DFT results

Crystal  Symmetry  Functional  Mean atomic volume [Å³/atom]  expt.
Cd2Zn3S2Se3  R3m  PET-OMAD-S (machine-learned potential)  23.3  -
YTiCu6  Pmm2  DFT (PBEsol)  14.0  -
cubic FeAu2Zn  Fm-3m  MACE-MPA-0 (machine-learned potential)  15.7  -
monoclinic ordered Cd0.25Zn0.75S0.5Se0.5  Cm  DFT (PBEsol)  22.1  -
trigonal Mg3Zn5CdSe9  P31m  PET-MAD-S 1.6 (machine-learned potential)  24.5  -
triclinic RbTeS2  P1  HSE06 hybrid DFT  35.1  -
tetragonal Mg5Zn4  I4/mmm  PET-MAD-S 1.6 (machine-learned potential)  18.1  -
monoclinic Mg3Pt7  C2/m  r2SCAN meta-GGA  15.3  -
monoclinic In5N2P3  Cm  r2SCAN meta-GGA  21.1  -
MgAg2SiS4  I-42m  DFT (PBEsol)  21.1  -
rhombohedral VMo6  R-3m  SevenNet-0 (machine-learned potential)  15.6  -
tetragonal SrZn2InGa  I4mm  DFT (PBEsol)  21.5  -
orthorhombic Na4Ag2SbBi  Amm2  DFT (PBEsol)  26.2  -
cubic TiIrPdCu  F-43m  r2SCAN meta-GGA  14.0  -
monoclinic ordered CsCuCdSe0.5S1.5  Cm  vdW-DF2  31.0  -
orthorhombic MgSc6Ir5  Immm  r2SCAN meta-GGA  17.1  -
triclinic HgHI  P1  rev-vdW-DF2  30.7  -
tetragonal Y2NiAl4Si2  I4/mmm  PET-OMat-S (machine-learned potential)  18.1  -
MgCuZn2Se4  I-42m  r2SCAN meta-GGA  23.0  -
tetragonal BaSr3CaZn  I4/mmm  r2SCAN+SOC  46.1  -
monoclinic Ba4Bi2S  C2/m  PET-OMat-S+D3(BJ) (machine-learned potential)  40.2  -
monoclinic HfZr2O  C2  SG4  17.2  -
cubic Cs2PoI6  Fm-3m  r2SCAN meta-GGA  48.0  volume = 45.52 Å³/atom (diffraction)
monoclinic Tl2ZrCl4Br2  C2/m  WC  29.1  -
orthorhombic Ba2ZnBiSb  Cmc21  r2SCAN meta-GGA  37.6  -
NdNi2GeSb  P4/nmm  DFT (PBEsol)  17.5  -
PtPdNi2  R-3m  MACE-MPA-0 (machine-learned potential)  13.5  -
BaCaAs2  P-6m2  PET-OMAD-S (machine-learned potential)  30.4  -
monoclinic KAgCl3  C2/c  DFT (PBEsol)  27.7  -
monoclinic ordered InBiS0.5Se0.5Te2  Cm  DFT-LDA  28.9  -
PdRh2PtAg2  C2/m  HSE06 hybrid DFT  15.3  -
rhombohedral Sc4Co2Au  R-3m  r2SCAN meta-GGA  17.9  -